AlBiTaNbO$_{8}$ [P2] by r²SCAN (remark: doubtful: the cell and its end members may not have kept one structure) → excess enthalpy over a mechanical mixture of P2 Bi$_{2}$TaNbO$_{8}$ and P2 Al$_{2}$TaNbO$_{8}$ 96.23 meV per atom
NiMoF$_{6}$ [R$\bar{3}$], neutral H interstitial, 32-atom supercell by r2SCAN+rVV10 → M$_{tot}$ per cell 1 μ_B
PbCN2 [Pnma] by r2SCAN+rVV10 → cell parameter a 5.543 Å, b 3.826 Å, unit-cell parameter c 11.71 Å, density 6.613 g/cc, mean nearest-neighbour (NN) spacing 1.510 Å, average interlayer distance d 5.854 Å [measured: a = 5.551, b = 3.861, c = 11.71 Å (powder XRD, on the paper's own axes), density 6.6 g/cm³ (293 K)]
La2GeMoO8 [I-4] by HSE06 → calculated largest gap near E$_{F}$ 3.917 eV, calculated HOMO-LUMO gap 3.917 eV
Ru2NiAg [Cmmm], Ir substituting for Ru, 1 in 18 by PET-OMAD-S (machine-learned potential) → energy of substitution -0.26 eV
V$_{2}$RhGa [I4/mmm] by rev-vdW-DF2 (remark: doubtful: it includes the strain energy of another functional's geometry) → enthalpy of formation -0.39 eV per atom
ZrNbRuC (11$\bar{2}$0) [P$\bar{6}$m2], 4.7 Å slab by MACE-MPA-0 (machine-learned potential) → γ$_{surf}$ 2.11 J/m2
V$_{3}$FeGaSe$_{8}$ [R3m] by r²SCAN → density of states N(E) averaged over approximately E$_{F}$ ± 0.4 eV 0.375 states/eV per atom, spin polarization around the Fermi energy -30.21 %, largest on-site spin moment 3.041 μ_B
Pb2STe [R3m], (11-20) surface, 12.8 Å film by HSE06 → calculated smallest direct gap 1.747 eV
Ta2RhNi8 [P-1] by BLYP (remark: doubtful: the average over energy may be far from the value at the Fermi level itself, and can even change the other way) → density of states N(E) averaged over approximately E$_{F}$ ± 0.4 eV 0.993 states/eV per atom
Cs$_{4}$IrRhBr$_{10}$ [I4/mmm] by PBEsol → enthalpy of formation -1.20 eV per atom
CaNbO$_{3}$ (11$\bar{2}$0) [R3c], 5.6 Å slab by r2SCAN+D3(BJ)-ATM → density of states N(E) averaged over approximately E$_{F}$ ± 0.2 eV 0.564 states/eV per atom
PdSn$_{6}$Bi$_{2}$ [P31m], Pb substitutional on Bi, 1 of 6 replaced by LDA (remark: doubtful: it includes the strain energy of another functional's geometry) → energy of substitution -0.06 eV
TiCo$_{2}$Al [Imm2] by PBEsol → enthalpy of formation -0.44 eV per atom [measured: TiCo2Al (Fm-3m): formation enthalpy -220 kJ/mol (powder, 298 K, high-temperature direct synthesis calorimetry)]
Y$_{4}$SnC$_{2}$Bi (11$\bar{2}$0) [P$\bar{6}$m2], 5.4 Å slab by r²SCAN → γ$_{surf}$ 1.31 J/m2
Bi$_{3}$SbO$_{7}$ [P$\bar{1}$], As substitutional on Bi (6-fold site), 1 of 12 replaced by HSE06 → calculated largest gap near E$_{F}$ 3.699 eV, calculated HOMO-LUMO gap 3.699 eV [measured: undoped Bi3SbO7 (P-1): band gap 2.71 eV (powder, UV-vis diffuse reflectance)]
Cu$_{3}$AuAg$_{6}$ [C2] by GAM (remark: doubtful: the k-mesh, or the interpolation on it, may be too coarse) → density of states N(E) averaged over approximately E$_{F}$ ± 0.4 eV 0.264 states/eV per atom
Nb$_{2}$Cr$_{3}$Co [R$\bar{3}$m] by PBEsol → cell parameter a 4.722 Å, unit-cell parameter c 12.25 Å
Sc$_{3}$PdPt$_{2}$Sn$_{3}$ [P$\bar{6}$2m] by PET-OMAD-S (machine-learned potential) → incompressibility 120 GPa
AgSn (110) [I4/m], 7.5 Å slab by r²SCAN → workfunction 4.27 eV
CuMn$_{2}$Se$_{4}$ [I4$_{1}$/amd] by HSE06 → largest on-site spin moment 4.113 μ_B
IrCo$_{4}$Ni$_{2}$ (11$\bar{2}$0) [R3m], 6.3 Å slab by MACE-MPA-0 (machine-learned potential) → γ$_{surf}$ 2.39 J/m2
Zn$_{5}$STe$_{4}$ (100) [Imm2], 6.3 Å slab by HSE06 → calculated smallest direct gap 2.733 eV
TiTa$_{2}$NbMo$_{4}$ (11$\bar{2}$0) [R$\bar{3}$m], 11.3 Å slab by HSE06 → calculated electronic band gap 0.00 eV